## RbNaBi2O4 [C2]
PBE results
crystallographic density D_x: 5.670 g/cc
nearest-neighbor distance averaged over all atoms: 2.231 Å
lattice parameter along the a axis: 7.811 Å
lattice constant b: 9.373 Å
cell length c: 5.959 Å
interaxial angle β in the conventional cell: 127.6 deg

## Rb2Li3CrO4 [Ibam]
PBE+U results
magnetic moment per atom: 0.30 μB/atom

## β-silicon nitride, (11-20) biaxial strain, ε = +1%
PET-OMAD-S+D3(BJ) (machine-learned potential) results
atomic volume: 10.5 Å³ per atom
experimental value: unstrained Si3N4 (P63/m): volume 10.39 Å³/atom (150 K, diffraction)

## CaTiAsBr [Pmm2], on the lattice of CaTiAsI
PBE results
magnetic moment per atom: 0.50 μB/atom

## GdCo3B2 [P6/mmm], +3% [0001] uniaxial strain
PBEsol results
lattice parameter along the a axis: 4.926 Å
cell length c: 3.054 Å
crystallographic density D_x: 9.203 g/cc
nearest-neighbor distance averaged over all atoms: 2.213 Å
shortest B–X distance (X in the first shell): 2.087 Å
maximum first-shell B–neighbour separation r_max: 2.087 Å
experimental value: unstrained GdCo3B2 (P6/mmm): a = 5.066 Å (298 K)

## PtNi3SiGe3 [Pm], (001) biaxial strain, ε = -1%
PBEsol results
atomic volume: 13.4 Å³ per atom

## ordered InSe0.25S0.75 [P-3m1], (0001) biaxial strain, ε = +2%
r²SCAN+D3(BJ) results
orientationally averaged effective hole mass (harmonic average): 0.257 mₑ
E_strained − E_unstrained: 6.124 meV/atom
mean in-plane normal stress in the tension-positive convention: 1.766 GPa

## CuZnV2O7 [C2]
PBE+U results
atomic volume: 14.1 Å³ per atom

## V4C3N [Pm-3m]
LAK results
mean density of states in a window of roughly ±0.2 eV centred on E_F: 0.551 states/eV per atom

## ruthenium monosilicide (RuSi) [F-43m]
PBEsol results
atomic volume: 18.5 Å³ per atom

## WSTe [R3m], pressure: 2 GPa
PBE+D3(BJ) results
wavenumber of the lowest-lying optical phonon at the Brillouin zone centre (negative if imaginary): 154.9 1/cm
average electronic part of the relative permittivity: 15.73
long-wavelength refractive index n_∞ averaged over polarisation directions: 3.966

## alpha-sodium disulfide, pressure: 2 GPa
GLLB-SC results
calculated bandgap: 2.01 eV

## FePtNi [P3m1]
PBEsol results
heat of formation: -0.04 eV atom⁻¹

## Ta4WS10, ultrathin sheet
PBE results
nearest-neighbor distance averaged over all atoms: 2.462 Å
thickness between the outermost atoms: 3.162 Å
lattice parameter along the a axis: 3.309 Å
lattice constant b: 28.74 Å
mean W-site bond distance (CN = 6): 2.442 Å

## Au2CuIn [P3m1]
PBEsol results
basal-plane ρλ: 12.27 10⁻¹⁶ Ω m²
ρ_0λ along c: 13.03 10⁻¹⁶ Ω m²

## TlBi2 [P6/mmm]
vdW-DF-cx results
atomic volume: 32.0 Å³ per atom

## ordered In0.5Al1.5O3 [R3]
PBE+D3 results
orientationally averaged effective hole mass (harmonic average): 2.241 mₑ

## HfWO5 [Pmn21], [001] axis strained by -1.5%, remaining dimensions unchanged
r2SCAN results
remark: doubtful
orientationally averaged effective hole mass (harmonic average): 1.676 mₑ

## RbAgO [P4/nmm]
MACE-MPA-0 (machine-learned potential) results
wavenumber of the lowest-lying optical phonon at the Brillouin zone centre (negative if imaginary): -59.49 1/cm

## TiNbNi4Al2 [P4/mmm]
PET-OMat-S (machine-learned potential) results
remark: without LO-TO splitting
highest optical phonon frequency at Γ: 326 1/cm

## Ba2LaNbO6 [Fm-3m]
optB88-vdW results
calculated direct band gap: 3.188 eV

## CsCl-type ScAl, +2.4% equibiaxial strain in (001), other strain components zero
PBEsol results
mean density of states in a window of roughly ±0.2 eV centred on E_F: 0.441 states/eV per atom
average band velocity magnitude at E_F: 4.490 10⁵ m/s
E_strained − E_unstrained: 10.29 meV/atom
mean in-plane normal stress in the tension-positive convention: 3.647 GPa

## TaMo [Cmmm]
rSCAN results
atomic volume: 16.7 Å³ per atom

## Ni3O4 [Fd-3m], +3% biaxial strain in the (001) plane, other dimensions held
PBEsol results
wavenumber of the lowest-lying optical phonon at the Brillouin zone centre (negative if imaginary): 157.8 1/cm